{"formula": "SrCuScSe3", "sg": "Cmcm", "xc": "r2SCAN meta-GGA", "first-neighbor distance r(Cu–Se) [Å]": 2.41, "first-neighbor distance r(Sc–Se) [Å]": 2.74, "first-neighbor distance r(Sr–Se) [Å]": 3.10}
{"formula": "Sr2CeMgS5", "sg": "Cmc21", "xc": "r²SCAN shifted to the HSE06 gap", "calculated absorption onset energy minus bandgap [eV]": 0.44, "E_onset (direct absorption, α = 10/μm) [eV]": 2.67, "coefficient of direct absorption for 589 nm light [per μm]": 0.00, "photovoltaic efficiency limit of a 0.5 μm film from direct optical transitions [%]": 12.4}
{"formula": "YCu6Ga6", "sg": "Immm", "xc": "r2SCAN meta-GGA", "yttrium 4d occupation number per atom": 2.5, "DOS-weighted average of E − EF over occupied Y 4d states [eV]": -2.72, "copper 3d occupation number per atom": 9.7, "DOS-weighted average of E − EF over occupied Cu 3d states [eV]": -3.58, "gallium 4s occupation number per atom": 1.2, "DOS-weighted average of E − EF over occupied Ga 4s states [eV]": -6.73}
{"formula": "C5H4N4O", "sg": "C2/c", "xc": "r²SCAN+rVV10", "CBM effective mass [m_0]": 2.50}
{"formula": "CaPdPt2B", "sg": "P4/mmm", "xc": "r2SCAN meta-GGA", "average atomic basin volume of calcium from Bader analysis [Å³]": 11.9, "average atomic basin volume of palladium from Bader analysis [Å³]": 18.4, "average atomic basin volume of platinum from Bader analysis [Å³]": 20.9, "average atomic basin volume of boron from Bader analysis [Å³]": 6.3}
{"formula": "Sr2Zn17", "sg": "R-3m", "xc": "r2SCAN meta-GGA", "absorption cross section per particle volume (C_abs/V) for a small sphere immersed in water, 400 to 700 nm [μm²/μm³]": 9.5, "absorption cross section per particle volume (C_abs/V) for a small sphere immersed in water, 700 to 1350 nm [μm²/μm³]": 3.6}
{"formula": "CuNiPuO6", "sg": "P42nm", "xc": "r²SCAN+U", "absolute local spin moment on Cu including SOC [μ_B]": 0.92, "absolute local spin moment on Ni including SOC [μ_B]": 1.50, "absolute local spin moment on Pu including SOC [μ_B]": 1.32, "absolute local spin moment on O including SOC [μ_B]": 0.20, "total spin mag. moment incl. SO coupling [μB per formula unit]": 1.00}
{"formula": "ZnMnF6", "sg": "R-3", "xc": "r²SCAN+U", "stiffness coefficient c15 [GPa]": -7.5}
{"formula": "LiInZrBr6", "sg": "P-31c", "xc": "r²SCAN with spin–orbit coupling", "spin splitting of the valence band [meV]": 0.00, "valence-band linear Rashba/Dresselhaus spin-splitting coefficient [eV Å]": 0.00, "spin-splitting energy ΔE (CB) [meV]": 0.00, "conduction band spin splitting parameter αc [eV Å]": 0.00}
{"formula": "CsLa2AgSe4", "sg": "Cmcm", "xc": "r²SCAN+rVV10", "calculated minimum vertical gap between the valence and conduction bands [eV]": 1.72}
{"formula": "NiMn2I6", "sg": "C2/m", "xc": "r²SCAN+U+rVV10", "Ni magnetic moment [μ_B]": -1.54, "Mn magnetic moment [μ_B]": 4.61}
{"formula": "PdPt2Cu2", "sg": "Cmmm", "xc": "r2SCAN meta-GGA", "calculated band gap with SOC [eV]": 0.00}
{"formula": "half-Heusler TiIrSb", "sg": "F-43m", "observed": "smallest direct gap 2.4 eV (powder, diffuse reflectance), optical gap 2.4 eV (diffuse reflectance)", "xc": "HSE06 hybrid DFT", "calculated minimum vertical gap between the valence and conduction bands [eV]": 2.54, "calculated band gap with SOC [eV]": 1.59, "calculated min. direct gap (incl. SOC) [eV]": 2.44}
{"formula": "Pt2InSe3", "sg": "P-3m1", "xc": "r2SCAN meta-GGA", "shear elastic modulus [GPa]": 27.3, "Young's modulus of elasticity [GPa]": 69.7, "ν": 0.27, "ρ_calc [g/cm3]": 9.47, "bulk modulus B [GPa]": 45.4, "AU": 1.9}
{"formula": "Sr2Bi2S5", "sg": "P-3m1", "xc": "r²SCAN+rVV10", "CBM effective mass [m_0]": 0.41}
{"formula": "Sr2Au6Zn3", "sg": "R-3c", "xc": "r2SCAN meta-GGA", "product of resistivity and electron mean free path along the least favourable axis [×10⁻¹⁶ Ω m²]": 18.8}